Relaxed structures from a DFT study of interstitial Ti in ZnTe (F-43m)

They can include metastable forms and reference structures, such as a clean host or a free molecule. Learned potentials proposed many of the starting structures, and made any amorphous part.

A periodic cell (Te27TiZn27, charge -2, atomic moments summing to 1.5 μB), relaxed in r2SCAN+rVV10 with forces of up to 0.15 eV/Å left:
55
Lattice="9.1221 0 -9.1221 0 9.1221 -9.1221 9.1221 9.1221 0" pbc="T T T"
Te 10.699 10.614 -16.706
Te 13.688 13.826 -16.75
Te 16.791 16.719 -16.706
Zn 6.236 9.204 -15.229
Zn 15.063 12.235 -15.213
Zn 9.221 12.149 -15.121
Te 11.345 13.314 -14.268
Te 10.697 7.581 -13.687
Te 16.819 13.612 -13.748
Te 13.896 16.72 -13.695
Te 7.692 10.649 -13.606
Te 13.686 10.648 -13.57
Zn 6.288 6.002 -12.175
Zn 12.185 6.076 -12.131
Zn 9.21 9.077 -12.121
Zn 15.174 9.169 -12.108
Zn 6.065 12.109 -12.124
Ti 12.034 15.128 -12.146
Zn 12.141 18.091 -12.098
Zn 12.119 12.286 -11.951
Zn 10.08 13.876 -11.165
Te 10.698 4.528 -10.586
Te 7.659 7.596 -10.597
Te 13.711 7.595 -10.602
Te 4.576 10.569 -10.647
Te 16.75 10.665 -10.625
Te 7.556 13.62 -10.606
Te 10.635 10.618 -10.54
Te 13.897 13.75 -10.548
Te 10.922 16.792 -10.138
Zn 9.118 0.08 -9.087
Zn 9.159 6.051 -9.088
Zn 12.249 9.145 -9.079
Zn 3.191 12.154 -9.052
Zn 6.137 15.189 -9.088
Zn 6.201 3.039 -9.02
Zn 6.01 9.024 -9.04
Zn 9.049 12.146 -8.942
Te 10.729 13.688 -7.699
Te 4.491 7.454 -7.644
Te 10.567 7.728 -7.619
Te 7.447 10.648 -7.561
Te 7.687 4.568 -7.49
Te 13.723 10.669 -7.54
Zn 6.054 6.133 -6.084
Zn 3.198 9.1 -6.088
Zn 8.995 9.232 -6.064
Zn 12.08 12.208 -6.062
Zn 9.242 15.132 -6.132
Zn 11.3 6.897 -5.329
Te 4.578 4.535 -4.537
Te 7.528 7.657 -4.505
Te 10.667 10.584 -4.516
Zn 9.726 7.005 -3.412
Zn 0.066 3.052 -3.025

A periodic cell (Te27TiZn27, charge -1, atomic moments summing to 2.1 μB), relaxed in r2SCAN+rVV10:
55
Lattice="9.1221 0 -9.1221 0 9.1221 -9.1221 9.1221 9.1221 0" pbc="T T T"
Zn 12.164 12.16 -18.227
Te 10.637 10.64 -16.728
Te 13.69 13.676 -16.699
Te 16.728 16.729 -16.727
Zn 12.166 9.153 -15.197
Zn 9.139 12.162 -15.202
Te 10.653 7.598 -13.693
Te 7.608 10.651 -13.68
Te 13.681 10.692 -13.675
Te 10.673 13.672 -13.676
Ti 13.701 13.688 -13.673
Te 16.841 13.681 -13.72
Te 13.655 16.818 -13.707
Zn 12.164 6.094 -12.156
Zn 9.099 9.094 -12.188
Zn 15.19 9.136 -12.18
Zn 9.135 15.189 -12.162
Zn 15.197 15.195 -12.181
Zn 12.09 12.111 -12.031
Te 7.575 7.569 -10.668
Te 10.655 4.549 -10.64
Te 13.697 7.597 -10.635
Te 10.601 10.578 -10.612
Te 16.723 10.647 -10.646
Te 4.565 10.651 -10.637
Te 7.607 13.68 -10.639
Te 10.637 16.73 -10.64
Te 13.634 13.674 -10.546
Zn 9.098 6.057 -9.147
Zn 6.056 9.095 -9.144
Zn 12.184 9.106 -9.117
Zn 18.232 9.126 -9.134
Zn 15.203 12.148 -9.119
Zn 9.112 12.167 -9.127
Zn 6.087 15.19 -9.111
Zn 12.114 15.214 -9.104
Te 7.602 4.55 -7.593
Te 4.551 7.598 -7.592
Te 10.605 7.604 -7.638
Te 7.624 10.585 -7.636
Te 13.68 10.64 -7.603
Te 10.642 13.659 -7.606
Zn 6.101 0.023 -6.105
Zn 3.043 3.043 -6.081
Zn 6.089 6.095 -6.081
Zn 12.117 6.182 -6.129
Zn 9.125 9.11 -6.063
Zn 6.217 12.126 -6.139
Zn 9.146 15.214 -6.133
Te 4.561 4.562 -4.562
Te 10.644 10.639 -4.565
Te 7.612 7.598 -4.549
Zn 3.016 0.025 -3.021
Zn 6.084 3.054 -3.038
Zn 9.134 12.141 -3.039
